DFT results

HSE06 hybrid DFT gives AuKSe [Cmcm, no. 63] an atomic volume of 31.5 Å^3/atom. Measurements on it find a volume of 29.27 Å³/atom (diffraction). r2SCAN-L gives Cd4SSe2Te [I-42m] an atomic volume of 29.8 Å^3/atom. HSE06 hybrid DFT predicts that Ba2AsBr [R-3m] has an atomic volume of 39.0 Å^3/atom. PET-OMat-S (machine-learned potential) gives PtAuF6 [R-3] (at 4 GPa) an atomic volume of 13.4 Å^3/atom. GGA-PBEsol predicts that ε-titanium monoxide (biaxially strained by +1.5% in the (0001) plane) has an atomic volume of 10.3 Å^3/atom. Experiment gives unstrained TiO (Fm-3m) a volume of 9.11 Å³/atom (diffraction). r2SCAN+D3(BJ) predicts that CAl$_4$Br$_6$O [R3m, no. 160] has an atomic volume of 29.4 Å^3/atom. r2SCAN meta-GGA predicts that CsNaLiNiO2 [I-4m2] has an atomic volume of 16.2 Å^3/atom. GGA-PBEsol gives HgGeSe [Pmn21] (+2.4% biaxial strain in the (001) plane) an atomic volume of 25.8 Å^3/atom. GGA-PBEsol gives GaS (gallium(II) sulfide) [P6$_3$/mmc, no. 194] (starting from the wurtzite structure) (remark: doubtful) an atomic volume of 21.0 Å^3/atom. revTPSS gives BaHfS$_3$ (barium hafnium sulfide) [R$\bar{3}$, no. 148] an atomic volume of 26.5 Å^3/atom. GGA-PBEsol predicts that Al$_3$NiCuPt$_3$ [I4mm, no. 107] has an atomic volume of 13.8 Å^3/atom. rSCAN gives NaCl-type indium phosphide an atomic volume of 20.7 Å^3/atom. In experiments on InP (F-43m), the volume is 25.27 Å³/atom (diffraction).